DFT results

Task: estimate the GGA-PBE result for Al$_{2}$ScYN$_{4}$ in R$\bar{3}$m.
Answer: average volume per atom 10.8 Å³ per atom

Task: estimate the PBE+D3 result for wurtzite gallium nitride in P6$_{3}$mc (-1.6% biaxial strain in the (11-20) plane).
Answer: average volume per atom 11.3 Å³ per atom
When unstrained GaN (P63mc) is measured, the volume is 11.52 Å³/atom (diffraction).